Computed values

| Compound | Symmetry | Case | experimental value | Functional | Remark | Result |
|---|---|---|---|---|---|---|
| rhombohedral TiMoS4 | R3m | ε_[1-100] = -1.6%, uniaxial | - | r²SCAN+D3(BJ) | without LO-TO splitting | highest Γ-point phonon frequency 458 cm⁻¹ |
| In2GaAl3P6 | P-4m2 | - | - | GGA-PBEsol | - | orientationally averaged effective hole mass (harmonic average) 0.263 m_e; polycrystalline shear modulus in the Voigt-Reuss-Hill approximation 41.05 GPa; polycrystalline Young's modulus (Hill) 105.1 GPa; second-order elastic constant C11 143.4 GPa; second-order elastic constant C12 35.09 GPa |
| monoclinic Cs2ThSnS4 | P2/m | - | - | HSE | - | ρ 4.888 g cm⁻³; average nearest-neighbour interatomic distance 2.988 Å; unit-cell parameter a 7.437 Å; b-axis lattice constant 4.263 Å; length of lattice vector c 8.339 Å; lattice parameter β (conventional cell) 106.8 degrees |
| rhombohedral SiCl3 | R-3 | - | - | optPBE-vdW | without LO-TO splitting | highest Γ-point phonon frequency 592 cm⁻¹ |
| KRbTl2O2 | Cm | - | - | r²SCAN | - | lowest zone-centre optic mode frequency (negative when imaginary) 51.18 cm⁻¹; mean electronic dielectric constant ε∞ 4.541; directionally averaged long-wavelength refractive index 2.131 |
| La2Pd2O3N | Fmmm | - | - | r²SCAN | without LO-TO splitting | highest Γ-point phonon frequency 650 cm⁻¹ |
| tetragonal MnFe2Ni | P4/mmm | at a pressure of 2.5 GPa | - | r²SCAN | - | unit-cell parameter a 3.527 Å; length of lattice vector c 3.886 Å; ρ 7.740 g cm⁻³; average nearest-neighbour interatomic distance 2.494 Å; mean distance between the manganese site and the 12 closest atoms 2.581 Å |
| L12 FePd3 | - | - | - | PET-OMat-S (machine-learned potential) | - | volume per atom 14.7 Å3/atom |
| tetragonal double perovskite Sr2GaSbO6 | - | - | - | r²SCAN | - | volume per atom 12.2 Å3/atom |
| tetragonal SrRhGa | P4/nmm | +1.5% biaxial strain in (001), no Poisson relaxation | - | PBEsol+DMFT | - | largest long-lived d-shell local moment in the paramagnetic state 0.026 μ_B; max. d-shell μ_inst 1.115 μ_B; ratio of the quasiparticle effective mass to the band mass 1.031 |
| tetragonal YCuOTe | P4/nmm | - | - | PET-OMAD-S (machine-learned potential) | - | lowest zone-centre optic mode frequency (negative when imaginary) 56.05 cm⁻¹ |
| trigonal Ga5AlN4As2 | P3m1 | - | - | DFT-LDA | doubtful: it includes the strain energy of another functional's geometry | ΔHf -0.41 eV per atom |
| rhombohedral In7NAs6 | R3m | at the lattice parameters of In7NP6 | - | GGA-PBEsol | - | density of states within about 0.4 eV of the Fermi energy 0.074 states/eV per atom |
| In5N3Sb2 | R-3m | - | - | GGA-PBEsol | - | ΔHf 0.19 eV per atom |
| cubic LiTaF6 (lithium hexafluorotantalate) | Fm-3m | - | - | HSE | - | calculated minimum direct band gap 8.550 eV |
| tetragonal Ir2InGe | P4/mmm | - | - | MACE-MPA-0 (machine-learned potential) | - | polycrystalline shear modulus in the Voigt-Reuss-Hill approximation 51.58 GPa; polycrystalline Young's modulus (Hill) 143.3 GPa; second-order elastic constant C11 337.2 GPa; second-order elastic constant C12 139.0 GPa; second-order elastic constant C13 161.4 GPa; second-order elastic constant C33 339.1 GPa |
| V2Co3Al | P4/mmm | - | - | r²SCAN | - | volume per atom 11.9 Å3/atom |
| monoclinic Al4N2PSb | Cm | - | - | GGA-PBEsol | - | lowest zone-centre optic mode frequency (negative when imaginary) 75.71 cm⁻¹ |
| B20 ruthenium monosilicide | - | +0.75% isotropic strain within the (001) plane | unstrained RuSi (P213): band gap = 0.31 eV (activated resistivity) | PBEsol+DMFT | - | calculated band gap 0.00 eV |
| monoclinic WMo2STe4Se | Cm | - | - | rVV10 | - | volume per atom 24.7 Å3/atom |
| trigonal Mg2ZnAs2 | P3m1 | - | - | r²SCAN | - | calculated minimum direct band gap 1.211 eV |
| triclinic Cu2Hg2Ga2TeS5 | P1 | - | - | HSE | - | calculated minimum direct band gap 0.548 eV |
| Mg5Pd | P4/mmm | - | - | MACE-MPA-0 (machine-learned potential) | - | K0 45 GPa |
| AlN | F-43m | - | AlN (wurtzite, P63mc): bulk modulus = 220 GPa | GGA-PBEsol | - | K0 202 GPa |
| BiSbSeTe2 | P2/m | - | - | DFT-LDA | without LO-TO splitting | highest Γ-point phonon frequency 168 cm⁻¹ |
| hexagonal LaInO3 (lanthanum indate) | P63/mmc | - | - | PBEsol0 | - | calculated minimum direct band gap 4.537 eV |
| tetragonal Ti2MoPd | P4/mmm | - | - | DFT-LDA | - | density of states within about 0.2 eV of the Fermi energy 0.665 states/eV per atom; mean magnitude of the group velocity on the Fermi surface 3.264 10⁵ m/s |
| tetragonal Sr2ZnTe2F2 | P-4m2 | +3.6% biaxial strain in (100), no Poisson relaxation | - | GGA-PBEsol | without LO-TO splitting | highest Γ-point phonon frequency 255 cm⁻¹ |
| BeHg4Se5 | I-4 | +2% biaxial strain in the (001) plane, other dimensions held | - | r²SCAN | - | lowest zone-centre optic mode frequency (negative when imaginary) 22.32 cm⁻¹ |
| orthorhombic Ti4Zr4BiSb3 | Amm2 | - | - | HSEsol | - | calculated band gap 0.00 eV |
| tetragonal YFe2Ga2C | P4/mmm | -1.5% isotropic strain within the (001) plane | - | r²SCAN | without LO-TO splitting | highest Γ-point phonon frequency 589 cm⁻¹ |
| MoCl6 | P-31m | at 0.5 GPa | - | HSE06+D3 | without LO-TO splitting | highest Γ-point phonon frequency 403 cm⁻¹ |